First-principles data

According to evGW0, α-GeSe (space group Pnma) (on the r2SCAN+rVV10 structure) has a theoretical band-gap energy of 1.57 eV. In the lab, it shows a band gap of 1.08 eV (powder, optical reflectance).
According to B3LYP, orthorhombic strontium gallium sulfide (SrGa$_{2}$S$_{4}$) (space group Fddd) (on the r2SCAN structure) has a theoretical band-gap energy of 4.30 eV. In experiments on SrGa2S4 (Fddd), the band gap is 4.4 eV (orthorhombic).
At the HSE06+D3 level, orthorhombic BiSeI (space group Pnma) shows a theoretical band-gap energy of 2.14 eV. Experimentally, it has a band gap of 1.29 eV (powder, diffuse reflectance).
According to vdW-DF2, defect chalcopyrite CdIn$_{2}$Te$_{4}$ has a theoretical band-gap energy of 0.44 eV. When it is measured, the band gap is 1.15 eV (indirect).
According to B3LYP, löllingite-type RuAs$_{2}$ has a theoretical band-gap energy of 1.32 eV. Experiment gives it a band gap of 0.69 eV (powder, temperature-dependent resistivity).
According to HSE, rock salt CaS (space group Fm$\bar{3}$m) has a theoretical band-gap energy of 3.42 eV. When it is measured, the band gap is 4.4 eV (indirect).
At the HSE level, orthorhombic PbB$_{4}$O$_{7}$ (space group Pmn2$_{1}$) shows a theoretical band-gap energy of 5.63 eV.
According to vdW-DF-cx, tetragonal Nd$_{10}$OSe$_{14}$ (space group I4$_{1}$/acd) (remark: 4f levels left out) has a theoretical band-gap energy of 1.35 eV.